Calculated properties

We ran DFT-PBEsol on HfNbN₂ in #12 (C2/m ordering) and found that its formation energy is -1.61 eV per atom.
We ran PET-OMat-S (machine-learned potential) on InGaAl₂P₄ in #6 (Pm-ordered, unlike-pair fraction 46%) and found that its energy difference ΔE with respect to the Pm arrangement having 62% dissimilar-atom pairs is 1.454 meV per atom.
We ran DFT-PBEsol on D022 titanium trialuminide and found that its a is 3.818 Å, its c-axis lattice parameter is 8.547 Å, its theoretical density is 3.434 g/cm3 and its average nearest-neighbor distance is 2.700 Å. Measurements on it find a = 3.854, c = 8.584 Å (diffraction) and a density of 3.36 g/cm³.
We ran DFT-PBE on a sheet of WTe2 and found that its E_vac − E_VBM is 4.65 eV.
We ran DFT-PBE on a sheet of PbSnCl4 and found that its E_vac − E_VBM is 6.83 eV.
We ran MACE-MPA-0 (machine-learned potential) on In₂CS in #156 ((0001)-plane biaxial strain: +1%) and found that its volume per atom is 21.3 Å3/atom.
We ran GW (G0W0@PBE) on HfGeSi₂O₈ in #12 and found that its calculated smallest direct gap is 5.429 eV.
We ran DFT-PBEsol on InNbO₂S₂ in #4 and found that its a is 5.748 Å, its unit cell dimension b is 5.685 Å, its c-axis lattice parameter is 5.808 Å, its theoretical density is 5.343 g/cm3, its average nearest-neighbor distance is 2.166 Å and its β (conventional cell) is 95.65 degrees.
When LaIn₃ in #221 is calculated with DFT-PBEsol, the density of electronic states g(E) within roughly 0.2 eV on either side of the Fermi level is 0.525 states/eV per atom, the VRH shear modulus G is 33.04 GPa, the E_VRH is 83.50 GPa, the c11 is 97.84 GPa, the c12 is 39.40 GPa and the c44 is 35.86 GPa.
We ran PET-MAD-S 1.6 (machine-learned potential) on Ca₃GeSe₄ in #221 and found that its formation energy is -1.77 eV per atom.
When HfNbTi2O8 in Pm is calculated with RPBE (remark: doubtful: it includes the strain energy of another functional's geometry), the formation energy is -2.97 eV per atom.
We ran DFT-PBE on Ga3AlP4 in P-4m2 and found that its formation energy is -0.47 eV per atom.
When CeB₃C₃ in #160 is calculated with DFT-PBE, the net magnetic moment μ is 0.00 Bohr magnetons per atom.
When TlGaBi₂ in #123 is calculated with r2SCAN+rVV10, the calculated band-gap energy is 0.00 eV.
When BaNCTeCl in #11 ((100)-plane biaxial strain: +1.2%) is calculated with DFT-PBE, the strain energy is 0.549 meV per atom and the mean in-plane stress σ_∥ (positive = tensile) is 0.320 GPa.
We ran DFT-PBE on CoNi₃Si₈ in #221 (shear strain of +2.25% between the [001] and [110] directions) (remark: doubtful) and found that its density of electronic states g(E) within roughly 0.4 eV on either side of the Fermi level is 0.191 states/eV per atom.
When GeSi2 in Cm is calculated with DFT-PBE, the hole effective mass m_h* harmonically averaged over directions is 0.185 m_e.
We ran DFT-PBEsol on tetragonal Ru2Si3 in P-4c2 (-4.5% uniaxial strain along [001]) and found that its average transverse strain is 1.366 %.
When ZrMoS₄ in #8 is calculated with optB88-vdW, the formation energy is -1.24 eV per atom.
We ran PET-MAD-S 1.6 (machine-learned potential) on Hf₂Ta₃C₅ in #166 and found that its softest optical mode frequency at q = 0 (negative if unstable) is 77.95 cm⁻¹.
When InNi₂Sb in #187 is calculated with vdW-DF-cx, the density of electronic states g(E) within roughly 0.2 eV on either side of the Fermi level is 0.542 states/eV per atom and the mean carrier speed at the Fermi energy is 6.219 10⁵ m/s.
When CoNiSi₄ in #123 (+2% [001] uniaxial strain, lateral dimensions fixed) is calculated with DFT-PBEsol, the density of electronic states g(E) within roughly 0.2 eV on either side of the Fermi level is 0.216 states/eV per atom.
We ran PBE+D3(BJ) on wurtzite cadmium telluride and found that its VRH shear modulus G is 12.53 GPa, its E_VRH is 34.06 GPa, its c11 is 57.75 GPa, its c12 is 34.23 GPa and its c13 is 27.58 GPa. When CdTe (F-43m) is measured, the shear modulus is 14.2 GPa and the Young's modulus is 35.9 GPa (ceramic, 298 K, hot pressed).
When B2 nickel monoaluminide (-2% strain applied along the [111] axis) is calculated with EAM (force field), the strain energy is 2.983 meV per atom and the uniaxial stress σ (positive in tension) is -3.736 GPa.
When In₂AlSb₂As in #156 is calculated with DFT (LDA), the volume per atom is 29.8 Å3/atom.
When a nanosheet of gallium selenide (biaxially strained in plane by +1.5%) is calculated with DFT (r2SCAN), the softest optical mode frequency at q = 0 (negative if unstable) is 57.29 cm⁻¹.
When In₃AlO₆ in #146 is calculated with optB86b-vdW, the electron effective mass is 0.20 m_e.
We ran DFT-PBE on SnSi₃Ge₄ in #24 and found that its volume per atom is 23.7 Å3/atom.
We ran SCAN on Cd₃SSe₂ in #8 (-1% strain applied along the [001] axis) and found that its calculated band-gap energy is 1.09 eV.
When TaWN₂ in #44 (shear strain of +4.5% between the [100] and [001] directions) is calculated with DFT-PBE, the density of electronic states g(E) within roughly 0.2 eV on either side of the Fermi level is 0.356 states/eV per atom, the mean carrier speed at the Fermi energy is 5.327 10⁵ m/s, the strain energy is 15.19 meV per atom and the σ_shear is 10.05 GPa.
We ran DFT (r2SCAN) on B2NSb in P3m1 (remark: doubtful: it includes the strain energy of another functional's geometry) and found that its formation energy is 0.77 eV per atom.
We ran r2SCAN+rVV10 on zinc tin nitride in #187 and found that its formation energy is 0.68 eV per atom.